Q: What does PBEsol give for PbAl2ZrO6 in R32 (same cell size and shape as BaAl2ZrO6)?
A: The direction-averaged hole mass mh (harmonic mean) is 1.338 m_e.

Q: What does PBEsol give for Na2NbNO6 in R32 (at 2.5 GPa)?
A: The cell parameter a is 5.437 Å, the unit cell dimension c is 15.32 Å, the crystal density is 3.161 g/cc, the ⟨dNN⟩ is 1.664 Å, the shortest Na nearest-neighbour distance is 2.221 Å and the longest Na–neighbour distance in the first coordination sphere is 2.221 Å.

Q: What does PBEsol give for ordered CdS0.75Se0.25 in Pm?
A: The direction-averaged hole mass mh (harmonic mean) is 0.264 m_e.

In experiments on SiO2 (P3221), the volume is 12.54 Å³/atom (diffraction).
Task: estimate the PET-OMAD-S (machine-learned potential) result for alpha-quartz SiO2 in P3221.
Answer: cell volume per atom 12.9 Å^3/atom

Q: What does PET-MAD-S 1.6 (machine-learned potential) give for Sc2In3GaN6 in Cm?
A: The heat of formation is -0.69 eV per atom.

Task: estimate the PBEsol result for Pt4GeSi3 in Pm (+1% uniaxial strain along [100]).
Answer: calculated Eg 0.00 eV

Q: What does PBEsol give for Sn4S5TeSe2 in Cm?
A: The heat of formation is -0.36 eV per atom.

Task: estimate the r2SCAN result for Cs2Te3 in Cmc21.
Answer: CBM effective mass 0.43 m_e

Q: What does r2SCAN give for KZnInH6 in P-6m2?
A: The cell volume per atom is 15.9 Å^3/atom.

Q: What does RPBE give for ordered HfSe1.25Te0.75 in Cm (Cm ordering, 33% unlike pairs) (remark: doubtful: it includes the strain energy of another functional's geometry)?
A: The heat of formation is -1.06 eV per atom.

Measurements on Na (Im-3m) find a volume of 37.71 Å³/atom (5 K, diffraction).
Task: estimate the rev-vdW-DF2 result for Na in Im-3m.
Answer: cell volume per atom 36.9 Å^3/atom

Q: What does optB88-vdW give for ZrN in P63/mmc (biaxially strained by +1.6% in the (0001) plane) (remark: without LO-TO splitting)?
A: The highest phonon wavenumber at q = 0 (without LO–TO splitting) is 615 cm⁻¹.

Task: estimate the r2SCAN result for La2NiSiO6 in P4/mmm (remark: not the ground state).
Answer: DOS within ~0.2 eV of EF 0.040 states/eV per atom, spin polarization P close to the Fermi level -33.24 % and largest atomic spin magnetic moment 1.609 μ_B

Task: estimate the RPBE result for an ultrathin sheet of InTeI (+3% uniaxial strain along the shortest lattice vector).
Answer: calculated Eg 1.83 eV

Task: estimate the r2SCAN0 result for tetragonal PbTiO3 in P4mm (biaxially strained by +3% in the (110) plane) (remark: doubtful: the step to a band edge, which was taken from another method's bands, may not hold here).
Answer: calculated direct gap Eg,dir 4.954 eV

Task: estimate the PBEsol result for cubic perovskite BaZrO3 (-1.6% [110] uniaxial strain) (remark: doubtful).
Answer: direction-averaged hole mass mh (harmonic mean) 1.160 m_e

Task: estimate the PBE result for BaSrPd4Bi4 in C2/m.
Answer: DOS within ~0.2 eV of EF 0.523 states/eV per atom

Q: What does PET-OMAD-S (machine-learned potential) give for Cd3S2Se in P3m1 (biaxially strained by -3% in the (10-10) plane)?
A: The cell volume per atom is 25.2 Å^3/atom.

In the lab, unstrained MgI2 (P-3m1) shows a volume of 34.18 Å³/atom (150 K, diffraction).
Task: estimate the LDA result for CdI2-type MgI2 (biaxially strained by +1% in the (0001) plane).
Answer: cell volume per atom 31.8 Å^3/atom

Q: What does PBE give for SiC in Pmm2?
A: The DOS within ~0.4 eV of EF is 0.126 states/eV per atom.

Q: What does PBEsol give for HfTi2RuO8 in Pm?
A: The calculated Eg is 0.00 eV.

Task: estimate the PBEsol result for V13Cu3 in P4/mmm.
Answer: cell volume per atom 12.7 Å^3/atom

Task: estimate the LDA result for ordered W0.25Mo0.75C in Pmm2 (biaxially strained by +2.4% in the (001) plane).
Answer: DOS within ~0.2 eV of EF 0.210 states/eV per atom

Q: What does CHGNet 0.3.0 (machine-learned potential) give for CsCl-type AlRh?
A: The bulk elastic modulus is 147 GPa.